Computed values

titanium digermanide, (001)-oriented film, thickness ~11 Å, Mo replacing the outermost Ti atoms by DFT-LDA -> DOS within ~0.2 eV of E$_F$ 0.720 states/eV per atom
Ti2SiGe in Pmmm, neutral Si vacancy, 32-atom cell, from the pure elements by DFT (PBE) -> energy of formation 1.83 eV
Al2B3N5 in R3m, neutral B vacancy (site 3 of 3), 40-atom cell by DFT (PBEsol) (remark: doubtful) -> total spin magnetic moment of the cell 1.06 μB
SnGe$_3$Si$_8$ in Cm by GFN1-xTB (tight binding) -> isotropic shear modulus μ (Hill approximation) 35.60 GPa, Young's modulus (Voigt–Reuss–Hill average) 92.77 GPa, Poisson's ratio (Voigt–Reuss–Hill average) 0.303, empirical Vickers hardness estimate 5.376 GPa, polycrystalline longitudinal sound velocity 6.139 km s⁻¹, aggregate shear-wave velocity V$_S$ 3.264 km s⁻¹
Pb3STe2 in I4/mmm, (100) surface, 8.9 Å film by r2SCAN meta-GGA -> electron affinity (EA) 3.92 eV
β-GaSe in P63/mmc, sheet, 1 layer by r²SCAN+D3(BJ) -> calculated band-gap energy 2.56 eV; vs lab value: GaSe (P63/mmc): optical gap 3.3 eV (nanostructure, 1 layer, cathodoluminescence)
AlGaN$_2$ in R3m by optB86b-vdW -> calculated band-gap energy 2.75 eV
InAgAu in F$\bar{4}$3m, lead atom occupying an indium lattice site (Pb$_{\mathrm{In}}$), 1 out of 8 by DFT (PBEsol) -> DOS within ~0.4 eV of E$_F$ 0.367 states/eV per atom